According to r2SCAN meta-GGA, tetragonal Pt2PdZn4 [I4/mmm] has a volume of 15.4 Å³ per atom. According to RS-DDH, scheelite-type BaMoO4 [I41/a] has a calculated band gap of 6.73 eV. Experiment gives it an optical gap of 4.5 eV (scheelite, powder, ball-milled 5 h at 500 rpm, crystallite size 24 nm, UV-Vis absorption). According to BEEF-vdW, Na3AuO [Pm-3m] (+1% biaxial strain in the (001) plane) has a volume of 20.2 Å³ per atom. At the r2SCAN meta-GGA level, rocksalt zinc oxide [Fm-3m] shows a mean lattice thermal conductivity at 300 K of 11.82 W/(m K) and a mean lattice thermal conductivity at 300 K with a single isotope of each element of 11.99 W/(m K). Experiment gives ZnO (P63mc) a thermal conductivity of 60 W/(m K) (300 K). At the DFT (PBEsol) level, ZnSiN2 [R3m] (at 10 GPa) shows a volume of 9.9 Å³ per atom. At the HSE06 hybrid DFT level, tetragonal ditantalum silicide [I4/mcm] shows a density of states within about 0.4 eV of the Fermi level of 0.424 states/eV per atom. At the r2SCAN meta-GGA level, rhombohedral KRhF6 [R-3] (at a pressure of 10 GPa) shows a volume of 11.5 Å³ per atom. At the r2SCAN meta-GGA level, orthorhombic RbCa2Cl5 [Immm] (at a pressure of 6 GPa) shows a lowest optical phonon at the zone centre (negative if imaginary) of 84.83 cm⁻¹, a mean electronic relative permittivity of 3.006 and a long-wavelength refractive index (mean over directions) of 1.734. According to r2SCAN meta-GGA, tetragonal TiNiSi [P4/nmm] (in the unit cell of ZrNiSi) has a resistivity from phonons at 300 K (in the basal plane) of 44.58 μΩ cm, a resistivity from phonons at 300 K (along c) of 102.1 μΩ cm, an electron-phonon coupling constant λ of 0.271 and an electrons' mean free path at 300 K of 4.644 nm. At the B1WC level, LaTaO4 [C2/c] shows a calculated band gap of 5.51 eV. At the r2SCAN+rVV10 level, TiSi3C4 [R3m] shows an electron effective mass of 0.85 electron masses. At the DFT (PBEsol) level, rhombohedral CsRb2InI6 [R3] (in the unit cell of CsRb2YI6) (remark: without LO-TO splitting) shows a highest zone-center phonon of 129 cm⁻¹. According to DFT (PBEsol), rhombohedral PbGe3 [R3m] has a volume of 27.1 Å³ per atom. At the HISS level, Gd2Co2Si3Ge3 [C2] shows a volume of 16.2 Å³ per atom. According to TPSS, cubic WSi [P2_13] has a volume of 14.3 Å³ per atom. According to SevenNet-0 (machine-learned potential), trigonal CsKBiF6 [P3m1] (remark: without LO-TO splitting) has a highest zone-center phonon of 440 cm⁻¹. According to PET-OMat-S (machine-learned potential), TiAg [Pmma] (-2.4% biaxial strain in the (010) plane) (remark: without LO-TO splitting) has a highest zone-center phonon of 219 cm⁻¹. According to r2SCAN+rVV10, monoclinic Tl2BaSn2Te4 [C2/m] (-1.5% [010] uniaxial strain) has a volume of 35.6 Å³ per atom. At the PBEsol0 level, cubic antiperovskite Mg3NAs shows a calculated band gap of 3.00 eV. According to PET-OMat-S (machine-learned potential), Fe2CoGe [F-43m] has a longitudinal speed of sound in a polycrystal of 6.003 km/s, a transverse speed of sound in a polycrystal of 3.122 km/s and an elastic Debye temperature of 458.6 K. According to DFT-LDA, rhombohedral LaPt4Al3 [R-3m] has a volume of 17.1 Å³ per atom. At the HSE06 hybrid DFT level, tetragonal Co2Cu2Al [I4/mmm] shows a density of states within about 0.2 eV of the Fermi level of 0.289 states/eV per atom, a spin polarisation near the Fermi level of -14.70 % and a largest spin moment on one atom of 1.864 μB. According to r2SCAN meta-GGA, rhombohedral RbLi2SbBr6 [R-3] (+0.8% (0001) biaxial strain) (remark: without LO-TO splitting) has a highest zone-center phonon of 256 cm⁻¹. At the r2SCAN+rVV10 level, monoclinic TiSn2Se6 [C2/m] shows a lowest optical phonon at the zone centre (negative if imaginary) of -109.8 cm⁻¹.